Calculated properties

[HSE] Cd4SSe3 (space group #31), As-on-Se substitution (site 1 of 2), 1/12 substitution (remark: doubtful: it includes the strain energy of another functional's geometry): substitution energy = 2.7 eV
[r²SCAN] D019 Co3Pt, (0001) surface, film 8.2 angstroms in thickness: surface energy = 2.1 J/m2
[r2SCAN+D4] MgHg2ZnTe4 (space group R3m), (11-20) surface, 4.5 Å film (remark: doubtful: it includes the strain energy of another functional's geometry): surface energy = 0.3 J/m2
[GGA-PBEsol] La8SnBi4Te3 (space group #166), In-on-Bi substitution (site 1 of 2), 1/8 substitution: substitution energy = 1.6 eV
[r2SCAN+rVV10] WZ InP, Ta-on-In substitution, 1/18 substitution: theoretical widest gap near the Fermi level = 0.707 eV, theoretical gap between filled and empty levels = 0.236 eV; vs experimental value: InP (P63mc): band gap = 1.42 eV (nanostructure, 300 K, photoluminescence)
[DFT-LDA] pyrite-type SiN2, W-on-Si substitution, 1/16 substitution: net spin moment of the cell = 2 μB, largest spin moment on one atom = 1.377 μB
[DFT-LDA] Y3Ir2Pd (space group #65), neutral Pd antisite on the Ir site, 24-atom supercell, elemental reference states (remark: doubtful: it includes the strain energy of another functional's geometry): defect formation energy = -0.4 eV
[r²SCAN] LaCo2P2 (space group #129), (100) surface, film 6.0 angstroms in thickness (remark: doubtful): net moment = 0.2 μB/atom
[GGA-PBEsol] CoPTe (space group #14): lattice constant a = 5.998 Å, lattice constant b = 5.770 Å, lattice constant c = 5.960 Å, density = 7.274 g/cm³, mean distance to the nearest neighbour = 2.314 Å, β of the conventional cell = 105.7 °
[r²SCAN] L12 VPd3, Cd-on-vanadium substitution, 1/8 substitution (remark: doubtful): net spin moment of the cell = 9.37 μB
[r2SCAN+D3(BJ)] Nb3SnS6 (space group #182), neutral Nb interstitial, calculated in a cell of 40 atoms: density of states within about 0.4 eV of the Fermi level = 0.293 states/eV per atom
[rev-vdW-DF2] Sc3RhGaAl2Sn2 (space group Amm2), (010) surface, 17.9 Å film (remark: doubtful: it includes the strain energy of another functional's geometry): surface energy = 1.1 J/m2
[PET-OMAD-S (machine-learned potential)] IrGe4 (space group #152), Pt-on-Ir substitution, 1/6 substitution: substitution energy = 0.1 eV
[optB88-vdW] SrCuGa2Al (space group #119), Cd-on-Ga substitution, 1/10 substitution (remark: doubtful: it includes the strain energy of another functional's geometry): substitution energy = 0.6 eV
[HSE] CoPt8 (space group #139), (100) surface, film 4.1 angstroms in thickness: density of states within about 0.2 eV of the Fermi level = 0.559 states/eV per atom, largest spin moment on one atom = 2.488 μB
[HSE] K4In3GaS8 (space group #1) (remark: doubtful: it includes the strain energy of another functional's geometry): energy of mixing from KInS2 and KGaS2 in the Pna21 structure = 1.344 meV/atom
[HSE] ZrPtSSe3, atomically thin sheet: theoretical widest gap near the Fermi level = 1.383 eV, theoretical gap between filled and empty levels = 1.383 eV
[r2SCAN+SOC] MgLa2Zn3Al4 (space group C222), Sn substituting for Al (site 1 of 3), 1 in 12 (remark: doubtful: it includes the strain energy of another functional's geometry): substitution energy = 0.1 eV
[r²SCAN] Hf3Co4Ge2Si2 (space group #71): density of states within about 0.4 eV of the Fermi level = 0.586 states/eV per atom
[r²SCAN] Cd3B2O6 (space group P-1), neutral O vacancy (site 2 of 6), 44-atom cell: mean outward shift of the defect site's first shell of neighbours = -0.134 Å, largest shift of a host atom = 0.476 Å
[r²SCAN] Mg2CdZn2Se5 (space group #160), (11-20) surface, film 4.1 angstroms in thickness: surface energy = 0.4 J/m2
[GGA-PBEsol] CuAl6 (space group #139), (001) surface, film 13.4 angstroms in thickness (remark: doubtful: the k-mesh, or the interpolation on it, may be too coarse): surface energy = 1.2 J/m2
[r²SCAN] La2RhPtZn4 (space group #38), neutral Pt-site vacancy, calculated in a cell of 32 atoms: mean outward shift of the defect site's first shell of neighbours = -0.057 Å, largest shift of a host atom = 0.196 Å
[HISS] Ba4N2HBr (space group R-3m), (11-20) surface, 8.0 Å film (remark: doubtful: it includes the strain energy of another functional's geometry): surface energy = 0.4 J/m2
[GGA-PBEsol] Ba2SrCaSeS3 (space group Pm): energy of formation = -2.1 eV/atom
[r²SCAN] In7AlP8 (space group #42), neutral In-site vacancy (site 2 of 3), calculated in a cell of 32 atoms: mean outward shift of the defect site's first shell of neighbours = -0.207 Å, largest shift of a host atom = 0.282 Å
[HSE] Sn6GeSi3 (space group #160), neutral Sn-site vacancy (site 1 of 6), calculated in a cell of 30 atoms (remark: doubtful: a label or description may not fit the structure that was computed): density of states within about 0.4 eV of the Fermi level = 0.225 states/eV per atom
[GGA-PBEsol] V12SnGe3 (space group #47), As-on-Ge substitution (site 2 of 2), 1/6 substitution: density of states within about 0.4 eV of the Fermi level = 1.197 states/eV per atom
[r²SCAN] CoMnS3 (space group #11): theoretical band gap = 0.0 eV
[PET-OMat-S (machine-learned potential)] Hg3STe2 (space group #44), (100) surface, film 8.9 angstroms in thickness: surface energy = 0.1 J/m2
[r²SCAN] Mo4Ru6CoNi (space group #8): volume = 14 Å³/atom
[HSE] Rh3Pt (space group Pm-3m), Ag substituting for Rh, 1 in 24: density of states within about 0.4 eV of the Fermi level = 1.000 states/eV per atom